Computed values

We ran GAM on cubic IrV3 [Fm-3m] and found that its near-Fermi-level density of states (DOS, window half-width ≈ 0.2 eV) is 0.774 states/eV per atom and its average Fermi velocity is 2.630 10⁵ m/s.
We ran LDA on neutral zirconium on the gallium site (ZrGa) in orthorhombic AlGaZr [Pnma] (24-atom cell) and found that its near-Fermi-level density of states (DOS, window half-width ≈ 0.4 eV) is 0.458 states/eV per atom.
When neutral niobium on the cobalt site (NbCo) in Heusler AlCo2Nb (32-atom cell) is calculated with HSE03 (remark: doubtful), the spin polarization near the Fermi level is 26.45 %.
We ran r2SCAN+D3(BJ)-ATM on the (110) surface of HfTiNbPd [P4mm] (4.6 Å film) and found that its surface formation energy is 2.16 J/m².
In the lab, Ta2O5 (phase not stated) shows a formation enthalpy of -2062 kJ/mol. When B-Ta2O5 [C2/c] is calculated with MACE-MPA-0+D3(BJ) (machine-learned potential), the E_f is -3.03 eV per atom.
When monoclinic TiNiLa2O6 (010) [P21/c] (5.5 Å film) is calculated with HSE06, the ionization potential (IP) is 5.83 eV.
When monoclinic Zn3NiZr [P21/m] is calculated with HSE06, the calculated band gap Eg is 0.00 eV.
When a lithium dopant on an indium site (LiIn) in monoclinic NbInO4 (1 in 8) is calculated with AM05, the net spin magnetisation per cell is 2 Bohr magnetons and the largest local magnetic moment (spin contribution) is 0.588 Bohr magnetons.
When a platinum dopant on a tellurium site (PtTe) in trigonal InSiTe3 [P-31m] (1 in 18) is calculated with r2SCAN+rVV10, the cell parameter a is 7.009 Å, the c is 7.213 Å, the average distance from the dopant site to its nearest neighbor is 2.270 Å and the change in average atomic volume is -2.250 %.
We ran CHGNet 0.3.0+D3(BJ) (machine-learned potential) on Mg7PTe8 [Fmm2] (close pair) (remark: doubtful) and found that its pair interaction energy E_int (negative values indicate attraction) is -0.341 eV.
We ran r2SCAN+D3(BJ) on Ti2Br4ICl [Pm] and found that its cell volume per atom is 29.2 Å³/atom.
We ran r²SCAN on orthorhombic Mo3Nb2Ti (010) [Cmm2] (11.3 Å film) and found that its average distance from each atom to its closest neighbor is 2.692 Å, its height difference between the highest and lowest nuclei in the film is 9.200 Å and its minimum interatomic distance is 2.620 Å.
When WC-type HfS [P-6m2] is calculated with WC, the calculated band gap Eg is 0.00 eV.
We ran r2SCAN+D3(BJ)-ATM on the (110) surface of CsZnInP2 [C2/m] (11.9 Å film) and found that its conduction band minimum below the vacuum level is 2.20 eV.
When monoclinic Bi2ScS4Cl [C2/m] is calculated with rMS-RPBEl (remark: doubtful: it includes the strain energy of another functional's geometry), the E_f is -0.82 eV per atom.
When a lanthanum dopant on a radium site (LaRa) in cubic RaO [Fm-3m] (1 in 16) is calculated with PBEsol (remark: doubtful: the moment doesn't fit the electron count, so bands are partly filled on this k-mesh), the net spin magnetisation per cell is 0.776 Bohr magnetons and the largest local magnetic moment (spin contribution) is 0.023 Bohr magnetons.
We ran MS0 on the neutral boron vacancy (VB) (site 2 of 3) in hexagonal CrB2 [P63/mmc] (48-atom cell) and found that its near-Fermi-level density of states (DOS, window half-width ≈ 0.4 eV) is 0.377 states/eV per atom.
We ran WC on orthorhombic Au2Pd2Ni3La2 [Fmm2] (remark: doubtful: it includes the strain energy of another functional's geometry) and found that its La2Ni3Pd4–La2Ni3Au4 mixing energy (Fmmm endmembers as reference) is -18.54 meV/atom.
We ran LDA on hexagonal AuScSi (11-20) [P-6m2] (8.4 Å film) and found that its near-Fermi-level density of states (DOS, window half-width ≈ 0.2 eV) is 0.564 states/eV per atom.
We ran HSE06 on trigonal Pb2CaTe3 (10-10) [P-3m1] (11.8 Å film) and found that its conduction band minimum below the vacuum level is 3.84 eV.
We ran r²SCAN on a (10-10)-cut slab of WV2 (about 11 Å thick ({211} on the underlying cubic axes), with Cr for the outermost V) and found that its near-Fermi-level density of states (DOS, window half-width ≈ 0.2 eV) is 0.978 states/eV per atom.
Experiment gives undoped SrTa2O6 (Pnma) a band gap of 4.4 eV (powder, diffuse-reflection absorption spectroscopy). When In substituting for Sr in SrTa2O6 [Pnma] (1 in 4) is calculated with r2SCAN+D3(BJ)-ATM, the calculated widest gap in the density of states around EF is 2.071 eV and the calculated energy of the lowest unoccupied state relative to the highest occupied state is 0.188 eV.
We ran HISS on tetragonal Ag5Au (110) [P4/mmm] (6.1 Å film) and found that its near-Fermi-level density of states (DOS, window half-width ≈ 0.2 eV) is 0.249 states/eV per atom.
When hexagonal SnPdY [P-62m] is calculated with HSE06, the near-Fermi-level density of states (DOS, window half-width ≈ 0.4 eV) is 0.310 states/eV per atom, the arithmetic mean of the Voigt and Reuss shear moduli is 47.57 GPa, the VRH-averaged elastic modulus E is 123.4 GPa, the C11 is 166.2 GPa, the C12 is 58.04 GPa and the C13 is 84.70 GPa.
When orthorhombic AlGa2Au3 (001) [Pmmn] (10.5 Å film) is calculated with PBEsol, the surface formation energy is 0.85 J/m².
We ran HSE06 on the (11-20) surface of Mo3Ru5 [P-6m2] (4.1 Å film) and found that its calculated band gap Eg is 0.00 eV.
When the (100) surface of TaRhSi [Pnma] (9.5 Å film) is calculated with HSE06, the near-Fermi-level density of states (DOS, window half-width ≈ 0.2 eV) is 0.210 states/eV per atom.
When Ca2Mn2P2N [C2/m] is calculated with MACE-MPA-0 (machine-learned potential), the lowest q = 0 optical phonon frequency ν_opt (minus sign if imaginary) is 118.4 1/cm.
When the (101) surface of Ti3RhPt2 [P4/mmm] (10.9 Å film) is calculated with r²SCAN, the near-Fermi-level density of states (DOS, window half-width ≈ 0.2 eV) is 0.991 states/eV per atom.
When an oxygen dopant on a fluorine site (O(F)) (site 1 of 5) in monoclinic VHf2NaF11 [C2/m] (1 in 22) is calculated with r²SCAN, the net spin magnetisation per cell is 5 Bohr magnetons and the largest local magnetic moment (spin contribution) is 2.049 Bohr magnetons.
When the (001) surface of TbScGe [I4/mmm] (7.7 Å film) is calculated with r²SCAN, the surface formation energy is 0.93 J/m².
We ran r²SCAN on orthorhombic Ni4PtPd3Co [Fmm2] and found that its magnetic moment per atom is 0.74 μB/atom.